{"compound": "SnZr₂Hf₂Se₁₀", "space_group": "#166", "method": "MACE-MPA-0 (machine-learned potential)", "remark": "doubtful: it relaxed to a cell whose proportions differ from the given one's by over 8%", "compression modulus [GPa]": 48}
{"compound": "Co₆HfGe₄Si₂", "space_group": "#187", "system": "(11-20) in-plane biaxial strain of -2%", "method": "PBEsol", "density of states within about 0.4 eV of the Fermi energy [states/eV per atom]": 0.642, "strain-induced change in total energy [meV atom⁻¹]": 15.03, "average in-plane stress (σ_xx + σ_yy)/2 (tensile > 0) [GPa]": -9.990}
{"compound": "ReMoS₄", "system": "nanosheet, in-plane strain: +1.6%, biaxial", "method": "LDA", "WF [eV]": 4.70}
{"compound": "Cu₃Mn₂", "space_group": "#12", "system": "(001) in-plane biaxial strain of +1%", "method": "MACE-MPA-0 (machine-learned potential)", "strain-induced change in total energy [meV atom⁻¹]": 1.027, "average in-plane stress (σ_xx + σ_yy)/2 (tensile > 0) [GPa]": 1.216}
{"compound": "Al₂Nb₅C₃", "space_group": "#166", "system": "(0001) in-plane biaxial strain of +0.75%", "method": "PBEsol", "volume [Å³/atom]": 13.8}
{"compound": "Ru₃Cu", "space_group": "#166", "method": "PBEsol", "formation energy from the elements [eV per atom]": 0.19}
{"compound": "antifluorite Mg2Sn", "space_group": "Fm-3m", "method": "PBE", "lowest zone-center optical phonon frequency (negative if imaginary) [cm-1]": 187.4}
{"compound": "GaInO₃ II", "system": "+3% strain applied along the [0001] axis", "expt.": "unstrained GaInO3 (P63/mmc): a = 3.31, c = 12.039 Å (diffraction)", "method": "PBEsol", "a-axis lattice constant [angstrom]": 3.300, "unit-cell edge length c [angstrom]": 12.43, "mass density [g/cm^3]": 6.588, "mean nearest-neighbour distance [angstrom]": 2.005, "minimum first-shell coordination distance d_min of O [angstrom]": 1.906, "distance from oxygen to the furthest atom in its first coordination sphere [angstrom]": 2.200}
{"compound": "Ba2SnTiO6", "space_group": "P4/mmm", "method": "PBEsol", "a-axis lattice constant [angstrom]": 4.067, "unit-cell edge length c [angstrom]": 8.097, "mass density [g/cm^3]": 6.659, "mean nearest-neighbour distance [angstrom]": 2.166, "minimum first-shell coordination distance d_min of O [angstrom]": 1.947, "distance from oxygen to the furthest atom in its first coordination sphere [angstrom]": 2.102}
{"compound": "Ge₃Si", "space_group": "#156", "system": "under +5.4% shear between [1-100] and [0001]", "method": "PBEsol", "lowest zone-center optical phonon frequency (negative if imaginary) [cm-1]": 57.06}
{"compound": "ZnO", "space_group": "P42/mnm", "system": "+1% biaxial strain in the (001) plane, other dimensions held", "expt.": "unstrained ZnO (P63mc): band gap 3.2 eV (300 K)", "method": "HSE06@PBE", "calculated electronic band gap [eV]": 2.42}
{"compound": "CuLi₂O₂", "space_group": "#44", "method": "LDA", "spin polarization near E_F [%]": -45.74, "relative energy vs. Immm ordering [meV atom⁻¹]": 160.9}
{"compound": "BiNaS₂", "space_group": "#166", "system": "+3% strain applied along the [11-20] axis", "method": "r2SCAN", "strain-induced change in total energy [meV atom⁻¹]": 5.077, "uniaxial normal stress (compression negative) [GPa]": 2.259}
{"compound": "MnPt2CoB2", "space_group": "Cm", "system": "+3.6% biaxial strain in the (001) plane", "method": "SevenNet-l3i5 (machine-learned potential)", "volume [Å³/atom]": 11.5}
{"compound": "SnGeO₄", "space_group": "#30", "method": "PBEsol", "formation energy from the elements [eV per atom]": -1.66}
{"compound": "LuBa2Cu3O6", "space_group": "P4/mmm", "system": "+2.4% uniaxial strain along [001], other dimensions held", "method": "r2SCAN", "remark": "doubtful", "density of states within about 0.4 eV of the Fermi energy [states/eV per atom]": 0.234}
{"compound": "PdB", "space_group": "#62", "method": "r2SCAN", "remark": "doubtful: it relaxed to a cell whose proportions differ from the given one's by over 8%", "density of states within about 0.2 eV of the Fermi energy [states/eV per atom]": 0.332}
{"compound": "orthorhombic LaBO₃", "method": "PBEsol", "lowest zone-center optical phonon frequency (negative if imaginary) [cm-1]": 100.6}
{"compound": "VCoSe₄", "space_group": "#65", "method": "PW91", "density of states within about 0.2 eV of the Fermi energy [states/eV per atom]": 0.931}
{"compound": "GaSbSe2Te", "system": "sheet, +3% biaxial strain in its plane", "method": "PBEsol", "remark": "doubtful", "ionization potential (IP) [eV]": 5.55}
{"compound": "NiRuZrSi₂", "space_group": "#119", "method": "r2SCAN", "calculated electronic band gap [eV]": 0.00}
{"compound": "In₂Te₅", "space_group": "#87", "method": "PBE0", "calculated electronic band gap [eV]": 2.08}
{"compound": "Pt₃HfSe₈", "space_group": "#12", "method": "PBE+D3(BJ)", "volume [Å³/atom]": 21.8}
{"compound": "ZrSi₅N₈", "space_group": "#166", "method": "r2SCAN", "remark": "without LO-TO splitting", "highest Γ-point phonon frequency [cm-1]": 951}